Calculated properties

- SbBiSeTe2 (space group R3m): PBE+D3(BJ) mean atomic volume 31 Å^3/atom
- scheelite SrWO4 (space group I41/a), (001) surface, 11.8 Å film: MACE-MPA-0 (machine-learned potential) surface energy σ 0.5 J/m²
- TiGa3 (space group Pm-3m), (111) facet, 6.8-Å-thick slab: WC calculated bandgap 0.0 eV [experimental value: bulk TiGa3 (tetragonal, I4/mmm): band gap 0 eV (a metal, no gap)]
- Ta2W2Mo3 (space group C2/m), (110) facet, 4.4-Å-thick slab: r2SCAN meta-GGA mean NN distance 2.520 Å, film thickness (nucleus to nucleus) 3.028 Å, shortest nearest-neighbor distance 2.460 Å
- normal spinel Zn2SnO4 (space group Fd-3m): r²SCAN+D3(BJ)-ATM aggregate compressional wave velocity VP 6.193 km s⁻¹, aggregate shear-wave velocity VS 2.877 km s⁻¹, Debye temperature from elastic wave velocities 428.1 K
- matlockite (PbFCl) (space group P4/nmm): RPBE mean atomic volume 22 Å^3/atom [experimental value: volume 20.31 Å³/atom (diffraction)]
- SnSi6C (space group P1): r2SCAN meta-GGA calculated E_LUMO − E_HOMO 0.147 eV
- WTe2 (space group Pmn21): DFT-LDA N(E) within ~0.4 eV of EF 0.302 states/eV per atom
- InAl2GaAs3Sb (space group Cm): PBE0@PBE calculated minimum direct band gap 1.856 eV
- Hf3Zr (space group P-6m2): PET-OMat-S (machine-learned potential) (remark: without LO-TO splitting) ω_max(Γ) 127 1/cm
- Be2YNbSi2 (space group P-3m1): PET-OMat-S (machine-learned potential) E_f -0.6 eV atom⁻¹
- Cr2SeTe (space group P4mm), 2D sheet, 1L: SevenNet-0 (machine-learned potential) (remark: doubtful: it includes the strain energy of another functional's geometry) E_f -0.2 eV atom⁻¹